At the GGA-PBEsol level, Au1 In3 Pt1 (space group P2/m) shows a density of states within about 0.2 eV of the Fermi level of 0.287 states/eV per atom.
According to r2SCAN+D3(BJ), Ga2 In2 Se3 Te3 (space group P2/m) has a formation energy of -0.43 eV/atom.
At the GGA-PBEsol level, Cd1 Pb4 S6 Sn1 (space group P2/m) shows a shear modulus (Hill average) of 27.47 GPa, a Young's modulus (Hill average) of 71.87 GPa, a Poisson's ratio (Hill average) of 0.308, a longitudinal speed of sound in a polycrystal of 3.728 km/s, a transverse speed of sound in a polycrystal of 1.963 km/s and an elastic Debye temperature of 225.6 K.
At the GGA-PBEsol level, Ag8 In3 Sn1 (space group R3m) shows a volume of 19.5 Å³/atom.
According to GGA-PBEsol, As2 Be1 Ge1 Na2 (space group P3m1) has a shear modulus (Hill average) of 21.78 GPa, a Young's modulus (Hill average) of 55.51 GPa, an elastic constant C11 of 120.6 GPa, an elastic constant C12 of 29.96 GPa and an elastic constant C13 of 12.24 GPa.
According to r2SCAN+rVV10, Au1 C1 Co1 La2 (space group P4/mmm) has a volume of 20.7 Å³/atom.
According to r2SCAN+rVV10, YAgMo2O8 (space group P-3m1) has a calculated smallest direct gap of 3.433 eV.
At the PBEsol+DMFT level, H6 Li1 Mn1 Tl2 (space group P-3m1) shows a largest lasting moment of a d shell in the paramagnet of 2.228 μB and a largest instantaneous moment of a d shell of 2.601 μB.
At the r²SCAN level, stannite Cu2CdGeSe4 (space group I-42m) shows a volume of 23.1 Å³/atom.
At the WC level, epsilon1-Cu3Ge (under uniaxial strain of +2% in the [100] direction) shows a density of states within about 0.2 eV of the Fermi level of 0.270 states/eV per atom.
In the lab, S1 Se1 Si1 (phase not stated) shows a density of 2.67 g/cm³ (orthorhombic, shock-synthesised, X-ray density). According to HSE06+D3, S1 Se1 Si1 (space group Pmm2) has a lattice constant a of 3.401 Å, a lattice constant b of 3.507 Å, a lattice constant c of 5.958 Å, a density of 3.252 g/cm³ and a mean distance to the nearest neighbour of 2.198 Å.
As measured, MnTe (P63/mmc) has a volume of 25.20 Å³/atom (diffraction). According to r2SCAN+rVV10, MnTe (space group R-3m) has a volume of 24.3 Å³/atom.
According to WC, Fe2 In1 Si1 (space group P4/mmm) has a density of states within about 0.2 eV of the Fermi level of 0.991 states/eV per atom, a mean Fermi velocity of 2.431 10⁵ m/s, a spin polarisation near the Fermi level of -49.00 % and a largest spin moment on one atom of 0.733 μB.
According to HSE06, CeSn (space group P63/mmc) has a density of states within about 0.2 eV of the Fermi level of 0.475 states/eV per atom and a mean Fermi velocity of 2.628 10⁵ m/s.
According to GGA-PBEsol, Ag1 F6 Li1 V1 (space group P312) has a volume of 12.0 Å³/atom.
At the LDA level, a sheet of Sn4Se3Te (on the lattice of Ge4Se3Te) (remark: doubtful: the cells may differ in a second way, such as a distortion that only some of them made, so their differences needn't come from the stated change) shows an electron affinity of 3.72 eV.
According to GGA-PBEsol, tetragonal rutile VO2 (under uniaxial strain of -1.5% in the [110] direction) has a density of states within about 0.2 eV of the Fermi level of 0.496 states/eV per atom, a spin polarisation near the Fermi level of 87.02 %, a largest spin moment on one atom of 0.810 μB, an energy relative to the unstrained cell of 3.375 meV/atom and a uniaxial stress, positive in tension of -7.431 GPa.
According to HISS, MoRu3Ni2 (space group Amm2) (+1% uniaxial strain along [100]) has a calculated band gap of 0.00 eV.
In experiments on Sb2Te3 (R-3m), the volume is 31.97 Å³/atom (302 K, diffraction). At the r²SCAN level, Sb2Te3 (space group R-3c) shows a volume of 36.2 Å³/atom.
According to M05, Cl6 In1 Tl1 (space group C2) (ε_biax = -1.2% in the (001) plane) has a calculated band gap of 4.94 eV.
Measurements on unstrained TaS2 (Fmm2) find a volume of 35.06 Å³/atom (diffraction). According to r2SCAN+D3(BJ), 6R-TaS2 (space group R3m) (-3% biaxial strain in the (0001) plane) has a volume of 18.2 Å³/atom.
According to r2SCAN+rVV10, S1 Te1 V1 (space group P2/m) has a density of 5.374 g/cm³, a mean distance to the nearest neighbour of 2.474 Å, a lattice constant a of 5.992 Å, a lattice constant b of 3.350 Å, a lattice constant c of 6.524 Å and a β of the conventional cell of 96.46 °.
According to TPSS, Ca1 Ge4 O9 (space group C2) (remark: doubtful: it includes the strain energy of another functional's geometry) has a formation energy of -1.86 eV/atom.
At the HSE06 level, pyrochlore-type La2Zr2O7 (ε_biax = -1.2% in the (111) plane) shows a calculated smallest direct gap of 5.631 eV, an energy relative to the unstrained cell of 4.340 meV/atom and a mean in-plane stress, positive in tension of -4.147 GPa.